LaYIn2O6 [P3m1], at 9 GPa by CHGNet 0.3.0 (machine-learned potential) => average volume per atom 13.1 Å³ per atom
PtCuTe2 [P4/mmm] by PBE => electronic density of states near the Fermi level (within about 0.2 eV) 0.569 states/eV per atom, average band velocity magnitude at E_F 8.554 10⁵ m/s
Ag1 La1 Se1 Te1 [R3m, No. 160] by RPBE (remark: doubtful: it includes the strain energy of another functional's geometry) => ΔE_f -1.06 eV/atom
Bi2 Co2 O7 Rb2 [C2/m, No. 12] by r2SCAN => largest atomic spin magnetic moment 2.870 μB
S3 Se1 Te1 Zn5 [C222₁, No. 20] by PBEsol => electron effective mass 0.13 m_e
TaAlAs [C2], on the lattice of TaGaAs by PBEsol => electronic density of states near the Fermi level (within about 0.2 eV) 0.471 states/eV per atom
Al2 C1 Hf4 N1 [P-3m1, No. 164] by PW91 => electronic density of states near the Fermi level (within about 0.2 eV) 0.361 states/eV per atom
ordered MgS₀.₇₅Te₀.₂₅ [P3m1, No. 156] by HSE06@PBE => calculated E_g (direct) 2.064 eV
C1 Ge3 Si3 Sn1 [Cm, No. 8] by LDA (remark: doubtful: it includes the strain energy of another functional's geometry) => ΔE_f 0.18 eV/atom
B2 Mo1 [P6₃/mmc, No. 194] by rSCAN => electronic density of states near the Fermi level (within about 0.4 eV) 0.268 states/eV per atom
Ba1 O6 Ti3 [P4/mmm, No. 123] by r2SCAN+rVV10 => net spin moment 0.19 μB per atom
Al2O3 [Pna21] by r2SCAN => average volume per atom 9.0 Å³ per atom; vs experimental value: volume 8.97 Å³/atom (diffraction)
Cd5STe4 [R3m] by LDA (remark: doubtful: the gap is so narrow that the bands may be inverted) => harmonic mean of the directional hole effective masses 0.116 m_e
B1 Cr1 [Cmcm, No. 63], +2% axial strain along [010] at fixed cross-section by PET-OMat-S (machine-learned potential) => lowest ω_opt(Γ) (< 0 if imaginary) 273.3 cm^-1
Al2 As1 Ga6 P7 [P3m1, No. 156], +2.25% isotropic strain within the (0001) plane by r2SCAN => harmonic mean of the directional hole effective masses 0.347 m_e, E_strain 12.60 meV atom⁻¹, average in-plane stress (tensile positive) 4.263 GPa
In1 N6 Sc5 [P2/m, No. 10], +0.8% isotropic strain within the (001) plane by WC => electron effective mass 0.25 m_e